SrThF$_6$ (No. 148)
functional: PBEsol
static relative permittivity: 5.1

LiH$_3$N$_3$C$_3$O$_3$Cl (No. 160)
functional: PBEsol
static relative permittivity: 4.4

RbSiH2 (C2), +2% biaxial strain in the (100) plane, other dimensions held
functional: r2SCAN
static relative permittivity: 5.7

rocksalt silver iodide
functional: r2SCAN
static relative permittivity: 17.8
experiment: AgI (phase not stated): static permittivity 7 (low temperature)

rocksaline MgMoN$_2$, uniaxial strain ∥ [0001]: +2%
functional: AM05
static relative permittivity: 15.5

Al$_4$GeO$_8$ (No. 12), uniaxial strain ∥ [100]: +2%
functional: r2SCAN
static relative permittivity: 8.3

ZnTe (I4/m)
functional: r2SCAN
static relative permittivity: 9.5
experiment: ZnTe (cubic, F-43m): static permittivity 9.7 (298 K)

LiNbO3-type zinc metatitanate (No. 161), uniaxial strain ∥ [0001]: -1.5%
functional: r2SCAN+D3(BJ)-ATM
static relative permittivity: 34.9
experiment: unstrained ZnTiO3 (R-3): static permittivity 21 (ceramic, microwave frequency)

LiBiOSe (No. 129), -1.5% isotropic strain within the (001) plane
functional: r2SCAN+D3(BJ)
static relative permittivity: 53.0

CsIrO$_2$ (No. 164)
functional: PBEsol
static relative permittivity: 15.3

NaCd$_2$AlSe$_4$ (No. 82), P = 2 GPa
functional: r2SCAN
static relative permittivity: 8.0

NaCu$_2$VSe$_4$ (No. 111)
functional: PBEsol
remark: doubtful
static relative permittivity: 6.8

Ga4SiO8 (C2/m), +1.5% biaxial strain in the (001) plane
functional: r2SCAN
static relative permittivity: 12.0

Cd$_2$Sn$_3$O$_8$ (No. 12), P = 1.5 GPa
functional: r2SCAN
static relative permittivity: 9.9

SiGeN2O (P1)
functional: PBEsol
static relative permittivity: 7.5

YWN$_3$ (No. 161), uniaxial strain ∥ [11$\bar{2}$0]: -2%
functional: r2SCAN
static relative permittivity: 72.3

zinc aluminate spinel
functional: PBEsol
static relative permittivity: 9.0
experiment: static permittivity 8.6 (microwave dielectric measurement)

Na$_2$InAlSe$_2$S$_2$ (No. 5)
functional: PBEsol
static relative permittivity: 8.4

Sr$_2$Sc$_2$O$_5$ (No. 12)
functional: PBEsol
static relative permittivity: 14.2

Ca$_2$AuO$_2$Br (No. 166), -3% isotropic strain within the (0001) plane
functional: r2SCAN
static relative permittivity: 8.2

SrLaPSe (No. 160)
functional: PBEsol
remark: doubtful
static relative permittivity: 20.2

ScPb$_2$TaO$_6$ (No. 38)
functional: PBEsol
static relative permittivity: 52.4
experiment: PbSc0.5Ta0.5O3 (alloy): static permittivity 2000 (ceramic, 313 K, at 1 kHz, under 4 V/um bias)

cubic zinc selenide, P = 2 GPa
functional: r2SCAN+D3(BJ)
static relative permittivity: 8.9
experiment: ZnSe (zincblende, F-43m) at ambient pressure: static permittivity 9.2

NaO (P63/mmc)
functional: PBEsol
static relative permittivity: 7.1

Fr$_2$AgBiBr$_2$Cl$_4$ (No. 139)
functional: r2SCAN
static relative permittivity: 11.2

La2SeO5 (Aem2), at 8 GPa
functional: PBEsol
static relative permittivity: 16.3

Cs$_3$AgF$_4$ (No. 71)
functional: PBEsol
static relative permittivity: 8.6

InGa$_2$AlAs$_3$P (No. 8)
functional: PBEsol
remark: doubtful
static relative permittivity: 14.6

Cs$_5$RbAu$_4$I$_2$ (No. 12)
functional: PBEsol
static relative permittivity: 6.6

Mg$_2$CdSe$_2$Te (No. 36), -3% [100] uniaxial strain, lateral dimensions fixed
functional: PBEsol
static relative permittivity: 8.4

CsK$_2$AsO$_4$ (No. 121), P = 5 GPa
functional: r2SCAN
static relative permittivity: 7.7

Cs$_2$Ag$_2$SiC$_3$ (No. 25)
functional: r2SCAN+D3(BJ)
static relative permittivity: 6.9